Calculated properties

Experiment gives BP (F-43m) a volume of 11.77 Å³/atom (diffraction). Within PET-MAD-S 1.6 (machine-learned potential), zinc-blende BP (#216) is found to have a cell volume per atom of 12 Å3/atom. ordered Mg0.25Zn0.75O (#44) was studied in SevenNet-0 (machine-learned potential), where its cell volume per atom equals 12 Å3/atom. Cd2ZnSTe2 (#44) was studied in LDA, where its cell volume per atom equals 28 Å3/atom. When ZnO (P63mc) is measured, the volume is 11.90 Å³/atom (293 K, diffraction). ZnO (#216) was studied in PET-MAD-S 1.6 (machine-learned potential), where its cell volume per atom equals 12 Å3/atom. In experiments on Ge (Fd-3m), the volume is 22.64 Å³/atom (298 K, diffraction). Within PBE, R8 Ge is found to have a cell volume per atom of 22 Å3/atom. Within RPBE, Nb5W3C8 (#139) is found to have a cell volume per atom of 11 Å3/atom. Within PET-MAD-S 1.6 (machine-learned potential), TiW2 (#12) is found to have a cell volume per atom of 16 Å3/atom. In experiments on Ba2ZnWO6 (Fm-3m), the volume is 13.37 Å³/atom (diffraction). cubic double perovskite Ba2ZnWO6 was studied in PET-OMAD-S+D3(BJ) (machine-learned potential), where its cell volume per atom equals 13 Å3/atom. KBiO3 (#167) was studied in PBEsol+D3, where its cell volume per atom equals 15 Å3/atom. Within r2SCAN, MoSiC2 (#186) is found to have a cell volume per atom of 12 Å3/atom. PbCdTe2 (#160) was studied in PET-OMat-S+D3(BJ) (machine-learned potential), where its cell volume per atom equals 38 Å3/atom. TaNb2HfC3 (#160) was studied in PET-OMAD-S (machine-learned potential), where its cell volume per atom equals 13 Å3/atom. ordered Cd0.75Hg0.25S (#8) was studied in PBEsol, where its cell volume per atom equals 25 Å3/atom. CoNiB (#69) was studied in PBEsol, where its cell volume per atom equals 8 Å3/atom. SiS2O6 (#14) was studied in PBE, where its cell volume per atom equals 13 Å3/atom. Within PBEsol, ordered PbTe0.25S0.25Se0.5 (#139) is found to have a cell volume per atom of 29 Å3/atom. CsCuCl2Br (#63) was studied in PET-OMat-S (machine-learned potential), where its cell volume per atom equals 31 Å3/atom. Experiment gives LiNbO3 (R3c) a volume of 10.61 Å³/atom (293 K, diffraction). Within r2SCAN, ferroelectric LiNbO3 (#161) is found to have a cell volume per atom of 11 Å3/atom. Li3InCo2O6 (#12) was studied in PBEsol, where its cell volume per atom equals 9 Å3/atom. Within PBEsol, ordered Sc0.75Al0.25N (#47) is found to have a cell volume per atom of 11 Å3/atom. Within PBEsol, Al2B2P3N (Fmm2) is found to have a cell volume per atom of 13 Å3/atom. Within PBEsol, Cd2SeTe (P3m1) is found to have a cell volume per atom of 31 Å3/atom. ordered Cd0.25Mg0.5Hg0.25S0.25Te0.75 (#25) was studied in MACE-MPA-0 (machine-learned potential), where its cell volume per atom equals 33 Å3/atom. Within PET-OMat-S (machine-learned potential), Al3NPAs (#156) is found to have a cell volume per atom of 18 Å3/atom. Within PET-OMat-S (machine-learned potential), NbWMoC3 (#38) is found to have a cell volume per atom of 11 Å3/atom. Be5CdO6 (#8) was studied in PBE, where its cell volume per atom equals 8 Å3/atom. Within PBEsol, CsBiMo2O8 (#164) is found to have a cell volume per atom of 22 Å3/atom. Within PBE, Y2Lu2S5O (#5) is found to have a cell volume per atom of 23 Å3/atom. In the lab, MnP4 (P-1) shows a volume of 14.61 Å³/atom (diffraction). Within MACE-MPA-0 (machine-learned potential), 2-MnP4 is found to have a cell volume per atom of 14 Å3/atom. When HfO2 (P21/c) is measured, the volume is 11.53 Å³/atom (diffraction). rutile HfO2 was studied in PET-MAD-S 1.6 (machine-learned potential), where its cell volume per atom equals 13 Å3/atom. GaAl2BP4 (Pm) was studied in GFN1-xTB (tight binding), where its cell volume per atom equals 19 Å3/atom. ordered W0.5Mo0.5O3 (#38) was studied in WC, where its cell volume per atom equals 14 Å3/atom.